Simulation summary

Q: What does PBEsol give for Ag5Ga4 (I4/mmm, No. 139)?
A: The ΔEf is 0.02 eV per atom.

Task: estimate the PBEsol result for a (11-20)-oriented surface of CaHfO3 (calcium hafnate) (R-3, No. 148) (d_slab = 5.5 Å).
Answer: CBM depth below vacuum 2.23 eV

Task: estimate the r2SCAN result for a (010)-oriented surface of NaCa3Bi2H (Immm, No. 71) (d_slab = 9.4 Å).
Answer: slab thickness between the outermost nuclei 7.713 angstrom and shortest interatomic distance 2.311 angstrom

Task: estimate the r2SCAN result for Ta substituting for Sc in delafossite ScCuO2 (R-3m) (1 in 7).
Answer: substitution energy E_sub 4.86 eV

Q: What does MACE-MPA-0 (machine-learned potential) give for Fe5Co4Pd (P4/m, No. 83)?
A: The bulk modulus K is 197 GPa.

Q: What does r2SCAN give for the (100) surface of GeSc2Te4 (I-4m2) (5.8 Å film)?
A: The CBM depth below vacuum is 4.14 eV.

Q: What does HSE06+D3(BJ) give for Nb4SeS7 (P3m1, No. 156)?
A: The mean atomic volume is 18.1 Å3/atom.

Task: estimate the PET-OMat-S (machine-learned potential) result for a (001)-oriented surface of ErAgTe2 (P-421m, No. 113) (d_slab = 9.4 Å).
Answer: surface formation energy 0.22 J m-2

Task: estimate the PBEsol result for SrLaCu2Sb2 (P-3m1).
Answer: density of states N(E) averaged over approximately EF ± 0.4 eV 0.389 states/eV per atom

Q: What does r2SCAN give for a (100)-oriented surface of CaIrSn (P4/nmm, No. 129) (d_slab = 6.6 Å)?
A: The workfunction is 3.42 eV.

Q: What does r2SCAN give for a (11-20)-oriented surface of Rh3Cu (P-6m2, No. 187) (d_slab = 5.3 Å)?
A: The density of states N(E) averaged over approximately EF ± 0.2 eV is 1.611 states/eV per atom.

Q: What does mBEEF give for Ru substituting for Ge in rutile GeO2 (P42/mnm) (1 in 8)?
A: The total magnetic moment per cell is 2 Bohr magnetons and the largest local magnetic moment (spin contribution) is 1.472 Bohr magnetons.

Task: estimate the SCAN result for Sb substituting for Sn in SnGe9Si2 (P-4m2) (1 in 4) (remark: doubtful: it includes the strain energy of another functional's geometry).
Answer: substitution energy E_sub 0.54 eV

Q: What does PET-OMAD-S (machine-learned potential) give for SrTe (P63/mmc)?
A: The mean atomic volume is 36.5 Å3/atom.

Q: What does LDA give for BaMgGe (P4/nmm, No. 129)?
A: The mean atomic volume is 26.8 Å3/atom.
As measured, it has a volume of 28.42 Å³/atom (diffraction).

Task: estimate the PBEsol+DMFT result for Fe6Co5Ni (P-3m1).
Answer: maximum long-time d-shell magnetic moment in the paramagnetic phase 2.342 Bohr magnetons and max. d-shell μ_inst 2.631 Bohr magnetons

Q: What does HSE06 give for Ir on the Bi site in rhombohedral BiAlO3 (1 in every 8 substituted)?
A: The lattice constant a is 5.331 angstrom, the lattice parameter c is 13.32 angstrom, the average distance from the dopant site to its 6 nearest neighbors is 2.155 angstrom and the change in average atomic volume is -1.750 %.

Task: estimate the HSE06 result for a (110) film of YZr2Ga (thickness ≈ 8 Å, indices referred to the ordered cell, Ti substituted for the outermost Zr).
Answer: total magnetic moment per atom 0.22 μ_B/atom

Task: estimate the PBEsol result for Ti2RhPtCuAgAl2 (I-4, No. 82).
Answer: density of states N(E) averaged over approximately EF ± 0.4 eV 0.575 states/eV per atom and mixing energy relative to Ti2RhPtCu2Al2 and Ti2RhPtAg2Al2 in the P-4m2 structure 1.959 meV per atom

Q: What does MACE-MPA-0 (machine-learned potential) give for a neutral Sr vacancy (site 2 of 2) in Sr3VN3 (Cmcm, No. 63) (supercell size: 28 atoms, reference: pure elements)?
A: The defect formation energy is 1.76 eV.

Task: estimate the r2SCAN result for a neutral Cu vacancy in CuO (cupric oxide) (I4/m, No. 87) (32-atom supercell, O-rich conditions).
Answer: defect formation energy -0.16 eV

Q: What does r2SCAN+SOC give for a (001)-oriented surface of PdAgF4 (P21/c, No. 14) (d_slab = 11.2 Å)?
A: The CBM depth below vacuum is 6.66 eV.

Task: estimate the HSE06 result for Se substituting for O (4-fold site) in LuTaO4 (P2/c) (1 in 16).
Answer: theoretical widest band gap in the vicinity of the Fermi level 4.432 eV and theoretical gap between the highest occupied and lowest unoccupied levels 4.432 eV

Task: estimate the PBEsol+DMFT result for YNi4As2 (P42/mnm, No. 136).
Answer: maximum long-time d-shell magnetic moment in the paramagnetic phase 0.100 Bohr magnetons, max. d-shell μ_inst 1.002 Bohr magnetons and mass enhancement m*/m 1.459